formula & symmetry & case & functional & result & measured \\
\hline
TiAs2O5 & P21/c & - & evGW0 & calculated band gap Eg 6.52 eV & - \\
LiLu(CN2)2 & Pbcn & - & r²SCAN+rVV10 & volume per atom 12.2 A^3/atom & - \\
TbPtSn & P-62m & - & PBEsol & bulk modulus K 122 GPa & - \\
silver chromium fluoride (AgCr2F7) & Imma & - & r2SCAN & volume per atom 13.9 A^3/atom & - \\
strontium silver oxide (Sr4Ag2O5) & C2/m & - & HSE06 & volume per atom 17.6 A^3/atom & - \\
copper tin sulfide (CuSn2S4) & P4332 & - & r²SCAN+rVV10 & net magnetization 0.00 Bohr magnetons per atom & - \\
alpha-NaFeO2-type KBiS2 & - & neutral Vac_Bi, Bi-rich & r²SCAN+rVV10 & energy of formation 4.01 eV & - \\
Bi4Nb10WTcO36 & P-1 & - & r²SCANh & volume per atom 12.7 A^3/atom & - \\
orthorhombic perovskite SrHfO3 & Pnma & - & HSE06 & calculated band gap Eg 5.87 eV & SrHfO3 (Pnma): band gap = 6.1 eV (film, spectroscopic ellipsometry) \\
magnesium fluoride (MgF2) & Fd-3m & - & r²SCAN+rVV10 & bulk modulus K 40 GPa & MgF2 (P42/mnm): bulk modulus = 101.9 GPa (adiabatic) \\
intermetallic FeGa4 & Im-3m & - & r2SCAN & net magnetization 0.37 Bohr magnetons per atom & - \\
PbGeO4 & I41/a & - & r²SCAN+rVV10 & rigidity modulus 52 GPa; Young's modulus of elasticity 141 GPa & - \\